Computed values

DFT (LDA) gives SrZrO2Te (P4mm) a volume of 20.3 Å³ per atom.
PET-OMat-S (machine-learned potential) gives Lu$_2$SiSe (P4/mmm) a volume of 22.9 Å³ per atom.
DFT-PBEsol gives ZrTaFeAl3 (R3m) an elastic constant C13 of 83.31 GPa, an elastic constant C33 of 268.9 GPa, an elastic constant C44 of 100.6 GPa, a largest spin moment on one atom of 1.669 μB, a Poisson's ratio (Hill average) of 0.226 and a longitudinal speed of sound in a polycrystal of 6.147 km/s.
In experiments on LuTaO4 (P2/c), the volume is 11.92 Å³/atom (diffraction). MS0 gives M-type LuTaO4 (C2/c) a volume of 11.9 Å³ per atom.
DFT-PBEsol predicts that In2Te (C2/m) (-3% biaxial strain in the (001) plane) has a volume of 28.4 Å³ per atom.
HLE16 predicts that SnGeO3 (R3) has a computed band gap of 3.53 eV.
DFT (r2SCAN) predicts that SrEuCu$_2$As$_2$ (P-3m1) has a transverse speed of sound in a polycrystal of 2.659 km/s and an elastic Debye temperature of 313.9 K.
OFR2 gives Ba$_2$SrNa (P4mm) a density of states within about 0.2 eV of the Fermi level of 1.367 states/eV per atom and a mean Fermi velocity of 2.076 10⁵ m/s.
DFT (LDA) predicts that SrO$_2$ (P4$_2$/mnm) has an energy relative to the C2/c structure of 84.56 meV/atom.
MACE-MPA-0 (machine-learned potential) predicts that Zn (Fm-3m) has an energy relative to the hcp structure of 16.80 meV/atom.
rMS-RPBEl gives Nb$_3$MoS$_8$ (R3m) (remark: doubtful: it includes the strain energy of another functional's geometry) an energy of formation of -0.88 eV per atom.
PET-OMat-S (machine-learned potential) predicts that NiPd (R-3m) (remark: without LO-TO splitting) has a top optical phonon of 275 cm⁻¹.
DFT (r2SCAN) predicts that β-TaNO (P21/c) (+2% biaxial strain in the (001) plane) has a lowest optical phonon at the zone centre (negative if imaginary) of 116.6 cm⁻¹, a mean electronic relative permittivity of 7.890 and a long-wavelength refractive index (mean over directions) of 2.809.
DFT-PBEsol predicts that NbTe (P-6m2) has a density of states within about 0.2 eV of the Fermi level of 0.686 states/eV per atom and a mean Fermi velocity of 4.484 10⁵ m/s.
hybrid DFT (HSE06) predicts that Ba2YO4 (I4/mmm) has a density of states within about 0.2 eV of the Fermi level of 0.860 states/eV per atom.
hybrid DFT (HSE06) gives TiHf2NbC2 (Pm) an energy of formation of -0.71 eV per atom.
DFT-PBEsol gives Hf$_2$V$_3$Cu (R-3m) a lowest optical phonon at the zone centre (negative if imaginary) of 123.4 cm⁻¹.
sX-LDA predicts that scheelite-type SrMoO$_4$ (I4$_1$/a) (-0.75% isotropic strain within the (001) plane) has a computed band gap of 5.06 eV.
hybrid DFT (HSE06) predicts that Mg$_2$CdHg$_4$S$_7$ (R3m) has a computed smallest direct gap of 1.098 eV.
Experimentally, ScCuO2 (R-3m) has an optical gap of 3.88 eV (3-layer polytype, powder, UV-vis absorption spectra). mBJ gives 3R-ScCuO$_2$ a computed band gap of 2.36 eV.
DFT-PBEsol predicts that YAgS2 (P2/m) has a bulk modulus of 62 GPa.
In the lab, Ga2Se3 (Cc) shows a volume of 24.56 Å³/atom (diffraction). HSE06+D3(BJ) gives Ga$_2$Se$_3$ (Cmc2$_1$) a volume of 22.2 Å³ per atom.
DFT-PBEsol predicts that Ca$_2$Zn$_4$Si$_3$Ge (Amm2) (remark: doubtful: it relaxed to a cell whose proportions differ from the given one's by over 8%) has a volume of 17.8 Å³ per atom.
hybrid DFT (HSE06) gives Cd$_2$HgZnTe$_3$S (Pmm2) an energy of formation of -0.54 eV per atom.
DFT (r2SCAN) predicts that BaBeAsH (P3m1) has a highest zone-centre vibration of the computed cell of 1523 cm⁻¹.
LAK predicts that MgCd$_5$S$_4$TeSe (Cm) (remark: doubtful: it includes the strain energy of another functional's geometry) has an energy of formation of -0.94 eV per atom.
PET-OMat-S (machine-learned potential) predicts that Ba$_2$CaCl$_6$ (P-62m) (cell parameters taken from Ba$_2$SrCl$_6$) (remark: without LO-TO splitting) has a top optical phonon of 214 cm⁻¹.
PET-OMAD-S (machine-learned potential) predicts that HgCd$_2$S$_2$Se (Imm2) has an energy of formation of -0.47 eV per atom.
rVV10 predicts that 2H-TaS2 (P63/mmc) has a lowest optical phonon at the zone centre (negative if imaginary) of 24.96 cm⁻¹.
MS-B86bl gives InAl$_2$P$_3$ (I-4m2) (-1% isotropic strain within the (001) plane) an energy relative to the unstrained cell of 1.708 meV/atom and a mean in-plane stress, positive in tension of -1.287 GPa.
DFT (r2SCAN) predicts that Lu$_2$YAlO$_6$ (R-3) has an energy of formation of -3.63 eV per atom.
SevenNet-l3i5 (machine-learned potential) predicts that CuGeAsSe (R3m) has a bulk modulus of 55 GPa.